Simulation summary

rhombohedral BiAlO3 (R3c), -1.2% uniaxial strain along [0001]
functional: vdW-DF2
direction-averaged hole mass mh (harmonic mean): 1.397 m_e

KAgSiF6 (F-43m)
functional: PET-MAD-S 1.6 (machine-learned potential)
V/N: 15 Å^3/atom

NiCoCaP₂ (#119)
functional: MACE-MPA-0 (machine-learned potential)
elastic tensor component C44: 70.52 GPa

ordered Mg₀.₅Cd₀.₅Ge₀.₅Si₀.₅O₃ (#146), under biaxial strain of +1.5% in the (0001) plane
functional: PBEsol
direction-averaged hole mass mh (harmonic mean): 2.052 m_e
strain energy per atom: 5.982 meV atom⁻¹
half-trace of the in-plane stress tensor (compression negative): 6.531 GPa

rocksalt HfN, under biaxial strain of +2.4% in the (111) plane
functional: PBE
V/N: 12 Å^3/atom
observed: unstrained HfN (Fm-3m): volume 11.53 Å³/atom (diffraction)

Al₃PtRu₄Ti₂ (#160), uniaxial strain ∥ [0001]: +3%, transverse dimensions constant
functional: r2SCAN
nearest-neighbor distance averaged over all atoms: 2.609 Å
shortest Ru–neighbor distance in the first coordination shell: 2.592 Å
maximum first-shell bond length around ruthenium: 3.077 Å

SrZrO3 (Cmcm)
functional: rigid-ion Morse (force field)
E − E(Pm3̄m): -18.29 meV atom⁻¹

W2V2S5Te3 (Cm), +2.4% biaxial strain in the (100) plane
functional: r2SCAN+rVV10
calculated energy gap: 0.0 eV

PSe (#164), +2.25% [112̄0] uniaxial strain
functional: PET-OMat-S+D3(BJ) (machine-learned potential)
strain energy per atom: 1.682 meV atom⁻¹
σ (uniaxial, tension positive): 1.247 GPa

CrI₂ (#4), under biaxial strain of +4.5% in the (010) plane
functional: PBE+D3(BJ)
net spin moment: 0.0 μB/atom

WAs (#186)
functional: LDA
calculated energy gap: 0.0 eV

YFeO3 (Pm-3m)
functional: PBEsol
density of states within about 0.2 eV of the Fermi energy: 0.490 states/eV per atom
spin polarisation of the electronic states near the Fermi level: -67.09 %
largest single-site spin moment (m_max): 2.315 μB

Mn3Fe3Ni4 (P4/mmm), +3.6% uniaxial strain along [110]
functional: PBEsol
remark: doubtful
calculated energy gap: 0.0 eV

NbAgO₃ (#63)
functional: PBEsol
calculated smallest valence-to-conduction band gap at the same k-point: 0.860 eV
observed: NbAgO3 (Pbcm): band gap 2.8 eV (polycrystal, UV-vis absorption)

InN (#194)
functional: PET-OMat-S (machine-learned potential)
compression modulus: 144 GPa
observed: InN (wurtzite, P63mc): bulk modulus 140 GPa (X-ray)

PtRu₂ (#12), applied [001]–[010] shear of +4.5%
functional: PBEsol
density of states within about 0.2 eV of the Fermi energy: 0.937 states/eV per atom
strain energy per atom: 12.72 meV atom⁻¹
tangential stress: 6.532 GPa